HISS run on monoclinic SrAl₂O₄, on the r2SCAN structure finished: calculated band gap = 6.89 eV; vs experimental value: optical gap 6.5 eV (onset of fundamental absorption in VUV spectra)
LAK run on cubic NdB₆ (neodymium boride) (Pm3̄m) finished: shear modulus (isotropic average) = 117 GPa, E (polycrystalline average) = 289 GPa, polycrystalline Poisson's ratio ν = 0.232, elastic stiffness constant C11 = 482 GPa, elastic stiffness constant C12 = 28.9 GPa, elastic stiffness constant C13 = 28.9 GPa; vs experimental value: C11 469 GPa (single crystal, 200 K, ultrasonic), C12 73 GPa (single crystal, 200 K, ultrasonic)
PBE0 run on inverse spinel CoGa₂O₄ (Imma) (remark: of the electrons alone, at long wavelengths) finished: RI = 1.97, linear birefringence = 0.0195; vs experimental value: CoGa2O4 (spinel, Fd-3m): refractive index 1.98 (single crystal, at 800 nm, ellipsometry)
r2SCAN+D3 run on Mn3Ta2O8 (I41/a) (remark: D3 may have made this false; in its own antiferromagnetic order) finished: net magnetic moment μ = 0.00 μB/atom